Calculated properties

According to LDA, Tl in Cu at 205 °C and +0.4 GPa (remark: positive pressure is hydrostatic tension) has an exchange barrier of 0.315 eV, a solute's relaxation volume of 11.8 Å³, an attempt frequency of 2.20 THz and a log10 of the solute's D in cm²/s of -20.13.
At the r2SCAN level, Sr₂WO₅ (Pnma) shows a formation energy of -2.96 eV/atom.
At the r2SCAN level, Rh₄Ir₂P (P4/mmm) (remark: the magnetic order is undecided) shows a largest atomic moment of 0.34 μB, a magnetisation of 0.12 T, a size of the spin polarisation at Fermi level of 17 % and a lead of parallel spins over the best other order of 3 meV per magnetic atom.
According to r2SCAN, AuCu3-type USn₃ has a magnetic moment of 0.00 μB/atom.
According to r2SCAN+rVV10, Li₂CdCl₄ (R3̄m) has a density of 2.77 g/cm³, an energy above competing phases of 85 meV/atom and a cohesive energy of 3.14 eV/atom.
At the r2SCAN level, the (100) surface of OsSi (osmium monosilicide) (Pm3̄m) shows a work function of 4.61 eV.
According to r2SCAN+rVV10, the (100) surface of BaCS₃ (Pna2₁) has a surface energy of 0.30 J/m2.
At the PBE level, BaIr₂Sn₂ (P4/nmm) shows a magnetic moment of 0.00 μB/atom.
At the PET-MAD, on structures that it relaxed and DFT didn't level, the (100) surface of antiperovskite Fe₃SnC (remark: on the Fe2C side of (100), nearest to Fe) shows a barrier to splitting adsorbed H2 by a learned potential, which relaxed the structures of 0.09 eV, a transition-state energy for splitting H2 by a learned potential, which relaxed the structures of -0.43 eV and an energy of H2's fragments side by side by a learned potential, which relaxed the structures of -1.03 eV.
At the HSE (33% exact exchange) defect energies in mass action level, SnS:Na ([Na] = 10^18.6 cm⁻³, growth temperature 300 °C, anion share 1) shows a log10 of the holes per cm³ of 18.61 and a supersaturation of -0.0952 eV.
At the r2SCAN level, cubic BaFeO₃ (Pm3̄m) shows a largest atomic moment of 3.29 μB, a magnetisation of 0.76 T, a size of the spin polarisation at Fermi level of 98 % and a lead of parallel spins over the best other order of 14 meV per magnetic atom. In experiments on it, the saturation moment per atom is 0.7 μB (cubic perovskite, powder, in a saturating field, magnetisation).
At the r2SCAN+rVV10 level, BiCdSbO₆ (P312) shows a volume of 13.3 Å³/atom.